Calculated properties

According to r²SCAN, CrPtTe$_2$ in C2/m (remark: the magnetic order is undecided) has a maximum local magnetic moment of 3.79 μB, a μ_0M_s of 0.48 T and a magnitude of the spin polarisation P at the Fermi energy of 60 %.

According to r2SCAN+U+rVV10, Ga$_2$O$_4$SnV in C2/m has a maximum local magnetic moment of 1.96 μB, a μ_0M_s of 0.00 T, a magnitude of the spin polarisation P at the Fermi energy of 0.00 % and a min(E$_{non}$-FM) − E$_{FM}$ of -142 meV per magnetic atom.

According to r2SCAN+rVV10, CrInS$_5$Zn$_2$ in Cm has a maximum local magnetic moment of 2.82 μB, a μ_0M_s of 0.00 T and a min(E$_{non}$-FM) − E$_{FM}$ of -5 meV per magnetic atom.

At the r²SCAN level, CrInMnSbTi$_4$ in Pmm2 shows a maximum local magnetic moment of 3.41 μB, a μ_0M_s of 0.07 T and a magnitude of the spin polarisation P at the Fermi energy of 54 %.

According to r²SCAN, Co$_3$Cs$_2$FeTe$_4$ in P1 has a maximum local magnetic moment of 3.20 μB, a μ_0M_s of 0.00 T and a min(E$_{non}$-FM) − E$_{FM}$ of -40 meV per magnetic atom.

According to r²SCAN, Cr$_2$GeMn in I-4m2 has a maximum local magnetic moment of 3.30 μB, a μ_0M_s of 0.63 T and a magnitude of the spin polarisation P at the Fermi energy of 68 %.

At the r²SCAN level, KBa5Hf4OsTcO18 in P2/m shows a maximum local magnetic moment of 1.67 μB, a μ_0M_s of 0.00 T and a min(E$_{non}$-FM) − E$_{FM}$ of -48 meV per magnetic atom.

According to r2SCAN+rVV10, CoNiS$_4$Sn in P4$_1$22 has a maximum local magnetic moment of 0.84 μB, a μ_0M_s of 0.10 T, a magnitude of the spin polarisation P at the Fermi energy of 100 % and a min(E$_{non}$-FM) − E$_{FM}$ of 10 meV per magnetic atom.

According to r2SCAN+rVV10, AlIrNbTe$_5$ in P6$_3$mc (remark: the magnetic order is undecided) has a maximum local magnetic moment of 0.55 μB, a μ_0M_s of 0.04 T, a magnitude of the spin polarisation P at the Fermi energy of 73 % and a min(E$_{non}$-FM) − E$_{FM}$ of 0.0 meV per magnetic atom.

As measured, FePO4 (Pnma) has an ordered moment of 4.15 μB (for Fe, at 2 K, by neutron diffraction, on a powder). According to r2SCAN+U, iron(III) phosphate (FePO$_4$) in C2 has a maximum local magnetic moment of 3.39 μB, a μ_0M_s of 0.00 T and a min(E$_{non}$-FM) − E$_{FM}$ of -8.3 meV per magnetic atom.

At the r²SCAN level, Ca$_3$Ir$_2$Ni$_2$O$_{12}$Sr in Pnn2 shows a maximum local magnetic moment of 1.57 μB, a μ_0M_s of 0.00 T and a min(E$_{non}$-FM) − E$_{FM}$ of -53 meV per magnetic atom.

At the r²SCAN level, Ti5Ga3O in P63/mcm (remark: the magnetic order is undecided) shows a maximum local magnetic moment of 0.38 μB, a μ_0M_s of 0.00 T, a magnitude of the spin polarisation P at the Fermi energy of 0.00 % and a min(E$_{non}$-FM) − E$_{FM}$ of -4 meV per magnetic atom.

At the r²SCAN level, Ir2O3F in P-1 (remark: the magnetic order is undecided) shows a maximum local magnetic moment of 0.12 μB, a μ_0M_s of 0.03 T, a magnitude of the spin polarisation P at the Fermi energy of 0.00 % and a min(E$_{non}$-FM) − E$_{FM}$ of 0.0 meV per magnetic atom.

According to r²SCAN, YFe3Ir2 in P6/mmm has a maximum local magnetic moment of 3.15 μB, a μ_0M_s of 0.00 T, a magnitude of the spin polarisation P at the Fermi energy of 0.00 % and a min(E$_{non}$-FM) − E$_{FM}$ of -24 meV per magnetic atom.

At the r²SCAN level, Y7Ge in Cmcm shows a maximum local magnetic moment of 0.41 μB, a μ_0M_s of 0.00 T, a magnitude of the spin polarisation P at the Fermi energy of 0.00 % and a min(E$_{non}$-FM) − E$_{FM}$ of -28 meV per magnetic atom.

According to r²SCAN, InNbO$_3$ in P-1 (remark: the magnetic order is undecided) has a maximum local magnetic moment of 0.33 μB, a μ_0M_s of 0.04 T, a magnitude of the spin polarisation P at the Fermi energy of 45 % and a min(E$_{non}$-FM) − E$_{FM}$ of 1 meV per magnetic atom.

At the r²SCAN level, Au$_2$F$_6$O$_2$ in P-1 shows a maximum local magnetic moment of 0.56 μB and a μ_0M_s of 0.00 T.

According to r²SCAN, O$_2$Sc$_2$Sr in I4/mmm has a maximum local magnetic moment of 0.10 μB, a μ_0M_s of 0.02 T and a magnitude of the spin polarisation P at the Fermi energy of 4 %.

According to r²SCAN, Cr$_2$Li$_2$Se$_5$Sr in P3m1 (remark: the magnetic order is undecided) has a maximum local magnetic moment of 3.05 μB, a μ_0M_s of 0.32 T and a min(E$_{non}$-FM) − E$_{FM}$ of 0.0 meV per magnetic atom.

According to r2SCAN+U, BCoO$_5$Ru in P2$_1$/c has a maximum local magnetic moment of 2.62 μB and a μ_0M_s of 0.15 T.

According to r2SCAN+U, dehydrated dioptase (copper(II) metasilicate) has a maximum local magnetic moment of 0.71 μB, a μ_0M_s of 0.00 T and a min(E$_{non}$-FM) − E$_{FM}$ of -14 meV per magnetic atom.

According to r²SCAN, MnRbTe$_2$ in I-4m2 has a maximum local magnetic moment of 4.16 μB, a μ_0M_s of 0.33 T, a magnitude of the spin polarisation P at the Fermi energy of 100 % and a min(E$_{non}$-FM) − E$_{FM}$ of 31 meV per magnetic atom.

At the r²SCAN level, BSc$_2$ in P4$_2$/mnm shows a maximum local magnetic moment of 0.18 μB, a μ_0M_s of 0.20 T, a magnitude of the spin polarisation P at the Fermi energy of 67 % and a min(E$_{non}$-FM) − E$_{FM}$ of 33 meV per magnetic atom.

At the r²SCAN level, TiCo3B2 in P6/mmm (remark: the magnetic order is undecided) shows a maximum local magnetic moment of 0.52 μB, a μ_0M_s of 0.00 T, a magnitude of the spin polarisation P at the Fermi energy of 0.00 % and a min(E$_{non}$-FM) − E$_{FM}$ of -2.3 meV per magnetic atom.

At the r²SCAN level, Cr$_2$Cu$_2$MnSr$_3$W in P-3m1 shows a maximum local magnetic moment of 3.88 μB and a magnitude of the spin polarisation P at the Fermi energy of 6 %.

At the r2SCAN+rVV10 level, RhOSe in Iba2 (remark: the magnetic order is undecided) shows a maximum local magnetic moment of 0.36 μB, a μ_0M_s of 0.07 T, a magnitude of the spin polarisation P at the Fermi energy of 4 % and a min(E$_{non}$-FM) − E$_{FM}$ of 0.0 meV per magnetic atom.

According to r2SCAN+U, monoclinic manganese(II) metavanadate (remark: the magnetic order is undecided) has a maximum local magnetic moment of 4.10 μB, a μ_0M_s of 0.57 T and a min(E$_{non}$-FM) − E$_{FM}$ of 0.0 meV per magnetic atom.

According to r2SCAN+U, AlFeIn$_2$O$_6$ in P-6m2 (remark: the magnetic order is undecided) has a maximum local magnetic moment of 3.86 μB, a μ_0M_s of 0.17 T and a min(E$_{non}$-FM) − E$_{FM}$ of -203.8 meV per magnetic atom.

At the r2SCAN+U+rVV10 level, tungsten(V) oxytrichloride (WOCl$_3$) in P-42$_1$m (remark: the magnetic order is undecided) shows a maximum local magnetic moment of 0.36 μB, a μ_0M_s of 0.00 T and a min(E$_{non}$-FM) − E$_{FM}$ of 0.0 meV per magnetic atom.

According to r2SCAN+U, Fe$_2$O$_5$Tc in P-3c1 has a maximum local magnetic moment of 3.94 μB and a μ_0M_s of 0.00 T.

According to r2SCAN+U, Fe$_8$Mn$_3$O$_{16}$ in Ama2 has a maximum local magnetic moment of 3.96 μB and a min(E$_{non}$-FM) − E$_{FM}$ of -211 meV per magnetic atom.

At the r²SCAN level, Sc7Si3 in I4/mcm shows a maximum local magnetic moment of 0.32 μB, a μ_0M_s of 0.00 T, a magnitude of the spin polarisation P at the Fermi energy of 0.00 % and a min(E$_{non}$-FM) − E$_{FM}$ of -11 meV per magnetic atom.